Simulation summary

## tetragonal SnCdS2 (space group P4mm), with the lattice vectors of SnMgS2
rev-vdW-DF2 results
DOS within ~0.2 eV of EF: 0.106 states/eV per atom

## monoclinic FeNi5O6 (space group C2/m)
PBEsol results
remark: not the ground state
magnetic moment per atom: 1.08 μB/atom

## trigonal WSnTe4 (space group P3m1)
rVV10 results
average volume per atom: 30.4 Å³ per atom

## tetragonal CrTiCN (space group P4/mmm)
MACE-MPA-0 (machine-learned potential) results
average volume per atom: 8.8 Å³ per atom

## hexagonal Al2AgCu (space group P-6m2)
PBE results
DOS within ~0.2 eV of EF: 0.313 states/eV per atom
mean carrier speed at the Fermi energy: 8.535 10⁵ m/s

## hexagonal Ru2Co (space group P6_3/mmc)
PBEsol results
DOS within ~0.2 eV of EF: 1.011 states/eV per atom
spin polarisation near the Fermi level: -1.16 %
maximum atom-resolved spin moment: 1.034 Bohr magnetons
Drude plasma energy ħω_p averaged over directions: 6.911 eV
Drude ħω_p (ab-plane component): 7.060 eV
c-axis Drude plasma frequency: 6.604 eV

## rock-salt AgCl (space group Fm-3m), +1% biaxial strain in the (001) plane
GW (G0W0@LDA) results
computed band gap: 2.32 eV
expt.: unstrained AgCl (Fm-3m): band gap 3.2 eV (indirect)

## FeCo2Si (space group Fm-3m)
PBE results
remark: doubtful
DOS within ~0.2 eV of EF: 0.815 states/eV per atom
spin polarisation near the Fermi level: -55.42 %

## WReTe4, sheet
r2SCAN results
average nearest-neighbor distance: 2.695 Å
out-of-plane distance between the outermost atoms: 3.997 Å
lattice constant a: 3.411 Å
lattice parameter b: 6.312 Å
average nearest-neighbor distance at the 3-coordinate Te site: 2.741 Å

## orthorhombic Zr2O3S (space group Pmm2), +2% biaxial strain parallel to (001), zero out-of-plane strain
PBE results
E_strained − E_unstrained: 10.20 meV per atom
mean in-plane stress (negative in compression): 4.957 GPa

## AsScSeTe2 (space group R3m)
LDA results
Voigt–Reuss–Hill shear modulus: 33.87 GPa
VRH-averaged elastic modulus E: 83.32 GPa
stiffness matrix element C11: 104.3 GPa
stiffness matrix element C12: 27.80 GPa
stiffness matrix element C13: 31.79 GPa

## trigonal InScN2 (space group P3m1)
PBE results
bulk modulus B0: 130 GPa

## bcc Al
PBE results
average volume per atom: 16.9 Å³ per atom
expt.: Al (Fm-3m): volume 16.41 Å³/atom (diffraction)

## SnGe2S3 (space group P-3m1)
PBE results
average volume per atom: 21.6 Å³ per atom

## cinnabar CdTe (space group P3121), on the lattice of HgTe
HSE06@PBE results
computed band gap: 0.92 eV
expt.: unstrained CdTe (F-43m): band gap 1.56 eV (bulk)

## KRbSeBr6 (space group P42/mmc)
PBE results
average electron effective mass: 0.41 m0

## CrAlO2Cl2 (space group Pmm2), +3% uniaxial strain along [010], other dimensions held
SCAN results
magnetic moment per atom: 0.50 μB/atom

## tetragonal Nb2PtCu (space group P4/mmm)
LDA (VWN) results
computed band gap: 0.00 eV

## monoclinic Pd2Pt6GeSi7 (space group Pm)
PET-OMat-S (machine-learned potential) results
remark: without LO-TO splitting
top zone-centre optical mode: 401 cm^-1

## scheelite-type NaReO4
MACE-MPA-0 (machine-learned potential) results
average volume per atom: 15.3 Å³ per atom

## wurtzite ZnSe (space group P63mc), +1% biaxial strain in the (0001) plane
Stillinger-Weber (force field) results
E_strained − E_unstrained: 1.594 meV per atom
mean in-plane stress (negative in compression): 1.141 GPa

## CdHgSe2 (space group P-4m2)
MACE-MPA-0 (machine-learned potential) results
Voigt–Reuss–Hill shear modulus: 12.86 GPa
VRH-averaged elastic modulus E: 34.73 GPa
stiffness matrix element C11: 60.94 GPa
stiffness matrix element C12: 21.77 GPa
stiffness matrix element C13: 34.11 GPa
stiffness matrix element C33: 46.97 GPa

## YGaN2 (space group P3m1)
PET-OMat-S (machine-learned potential) results
Voigt–Reuss–Hill shear modulus: 32.87 GPa
VRH-averaged elastic modulus E: 90.39 GPa
stiffness matrix element C11: 169.9 GPa
stiffness matrix element C12: 92.28 GPa
stiffness matrix element C13: 97.67 GPa
stiffness matrix element C33: 171.9 GPa

## ZrPdGeSi (space group Pm), on the lattice of ZrNiGeSi
PW91 results
DOS within ~0.2 eV of EF: 0.493 states/eV per atom

## L12-ordered Fe3Pt
PBEsol results
stiffness matrix element C12: 175.2 GPa
stiffness matrix element C44: 105.2 GPa
maximum atom-resolved spin moment: 2.577 Bohr magnetons
Poisson's ratio (Voigt–Reuss–Hill average): 0.359
polycrystalline longitudinal sound velocity: 4.727 km s⁻¹
aggregate shear-wave velocity VS: 2.217 km s⁻¹
expt.: ordered moment 2.7 μB (for Fe)

## BaMnCu9As4 (space group C2/m)
PBE results
ΔHf: -0.16 eV atom⁻¹

## LaYH2O4 (space group Pm)
PBEsol results
average electron effective mass: 0.54 m0

## orthorhombic W2TiVO8 (space group Immm), -2.4% (001) biaxial strain
HSE06 results
remark: not the ground state
computed band gap: 0.00 eV

## monoclinic GaAl3AsSb3 (space group Cm)
LDA results
average volume per atom: 27.1 Å³ per atom

## rhombohedral Hf3MoC4 (space group R-3m)
rev-vdW-DF2 results
DOS within ~0.2 eV of EF: 0.216 states/eV per atom

## monoclinic Mn3NiCu2Al6 (space group P2/m), under an applied pressure of 6 GPa
PBE results
longest Cu bond length in the first coordination shell: 2.794 Å
dilatation ΔV/V: -4.177 %

## rhombohedral CoPdSi4 (space group R-3m)
rSCAN results
remark: doubtful: the average over energy may be far from the value at the Fermi level itself, and can even change the other way
DOS within ~0.4 eV of EF: 0.216 states/eV per atom